DFT results

Zn10AuPd (C2/m, no. 12) was studied in DFT (LDA), where its cell volume per atom equals 13.2 Å3/atom. Measurements on CsBrF6 (R-3) find a volume of 17.48 Å³/atom (diffraction). CsBrF6 (R-3m, no. 166) was studied in HISS+SOC, where its cell volume per atom equals 20.0 Å3/atom. In the lab, Mg3La (Fm-3m) shows a volume of 26.16 Å³/atom (diffraction). Mg3La (Fm-3m) was studied in vdW-DF-cx, where its cell volume per atom equals 26.0 Å3/atom. zinc-blende BiGa was studied in TM, where its cell volume per atom equals 31.5 Å3/atom. Cs3PS3 (R3m, no. 160) (+1.5% uniaxial strain along [1-100]) was studied in DFT-PBEsol, where its cell volume per atom equals 32.9 Å3/atom. ordered AgTe0.5S0.5 (Cmc2_1, no. 36) was studied in DFT-r2SCAN, where its cell volume per atom equals 24.9 Å3/atom. Within WC, ZnCd5SSe5 (R3, no. 146) is found to have a cell volume per atom of 26.3 Å3/atom. PbB2GeO6 (R-3, no. 148) was studied in r2SCAN+rVV10, where its cell volume per atom equals 10.9 Å3/atom. Within DFT (LDA), MgS2 (Pnnm, no. 58) is found to have a cell volume per atom of 18.9 Å3/atom. Within Stillinger-Weber (force field), ordered HgS0.25Se0.5Te0.25 (P-4m2, no. 115) is found to have a cell volume per atom of 28.6 Å3/atom. NS2O (P-1, no. 2) (at 2 GPa) was studied in r2SCAN+D3(BJ), where its cell volume per atom equals 16.3 Å3/atom. Measurements on CdGeP2 (I-42d) find a volume of 22.15 Å³/atom (diffraction). chalcopyrite CdGeP2 was studied in DFT (LDA), where its cell volume per atom equals 21.5 Å3/atom. Experimentally, IrS2 (Pnma) has a volume of 16.54 Å³/atom (diffraction). Within DFT-PBEsol, IrS2 (P4_2/mnm, no. 136) is found to have a cell volume per atom of 17.2 Å3/atom. Al2Ga4InP7 (R3m, no. 160) was studied in DFT-r2SCAN, where its cell volume per atom equals 21.1 Å3/atom. Within DFT-r2SCAN, Sr2AuP (R-3m) is found to have a cell volume per atom of 31.5 Å3/atom. SnZnO3 (Pnma, no. 62) was studied in DFT-r2SCAN, where its cell volume per atom equals 11.0 Å3/atom.